DFT (r2SCAN) gives WLiCl$_{6}$ in R3 a formation energy of -1.3 eV per atom.
DFT (r2SCAN) gives W$_{2}$VCP in Cmcm a formation energy of -0.3 eV per atom.
DFT (PBE) predicts that Y2As in P-3m1 has a formation energy of -0.9 eV per atom.
DFT (r2SCAN) gives AlZnPt$_{2}$ in P4/mmm a formation energy of -0.8 eV per atom.
DFT (PBE) gives NiFeTi$_{2}$ in Fm$\bar{3}$m a formation energy of -0.4 eV per atom. Measurements on NiFeTi2 (alloy, Pm-3m) find a formation enthalpy of -136.8 kJ/mol (300 K, solution calorimetry in liquid Al).
DFT (PBE) gives CsCr5Te4S4 in C2/m a formation energy of -0.6 eV per atom.
hybrid DFT (HSE06) gives CuP$_{2}$ (copper diphosphide) in P2$_{1}$/c a formation energy of -0.2 eV per atom. When it is measured, the formation enthalpy is -29 kcal/mol (298 K).
r2SCAN+rVV10 predicts that TlLaP2Se6 in P21 has a formation energy of -0.8 eV per atom.
DFT (r2SCAN) predicts that Zn$_{2}$Pd$_{2}$Ba in I4/mmm has a formation energy of -0.5 eV per atom.
r2SCAN+rVV10 predicts that BeAgBO$_{3}$ in P1 has a formation energy of -2.0 eV per atom.
hybrid DFT (HSE06) predicts that ordered Cs$_{0.5}$K$_{0.5}$CdF$_{3}$ in P4/mmm has a formation energy of -2.5 eV per atom.
r2SCAN+D4 gives PNH$_{3}$Br$_{3}$ in C2/m a formation energy of -0.4 eV per atom.